We ran PBEsol on HfTa2C3 (P21/m) and found that its volume is 11.3 Å³/atom.
In experiments on unstrained TiSi2 (Fddd), the volume is 14.14 Å³/atom (diffraction). When C49 TiSi2 (Cmcm) (biaxially strained by +0.5% in the (010) plane) is calculated with PET-MAD-S 1.6 (machine-learned potential), the volume is 14.2 Å³/atom.
When Ni6MnSe8 (Fm-3m) is calculated with PBE, the volume is 16.7 Å³/atom.
Experimentally, LuAuSn (F-43m) has a volume of 23.58 Å³/atom (diffraction). When half-Heusler LuAuSn is calculated with PBE, the volume is 24.6 Å³/atom.
We ran rev-vdW-DF2 on NbPtSe4 (P21/m) and found that its volume is 21.6 Å³/atom.
When W2MoO9 (P4/mmm) (at 4 GPa) is calculated with PET-OMat-S (machine-learned potential), the volume is 13.9 Å³/atom.
We ran Stillinger-Weber (force field) on Zn5S3Se2 (R3m) (biaxially strained by -1.5% in the (10-10) plane) and found that its volume is 20.7 Å³/atom.
When In3B5N8 (P3m1) is calculated with r2SCAN+D3(BJ), the volume is 11.4 Å³/atom.
When CaOsO2Se (P4/mmm) (at 3 GPa) is calculated with LDA, the volume is 15.3 Å³/atom.
When Hf2ZrSiO8 (Pmm2) is calculated with MACE-MPA-0 (machine-learned potential), the volume is 11.0 Å³/atom.
When In2Ga3As5 (R3m) (biaxially strained by +3% in the (0001) plane) is calculated with PET-MAD-S 1.6 (machine-learned potential), the volume is 26.2 Å³/atom.
When CoNi3Si8 (C2/m) (-1% axial strain in the [010] direction) is calculated with GFN1-xTB (tight binding), the volume is 14.5 Å³/atom.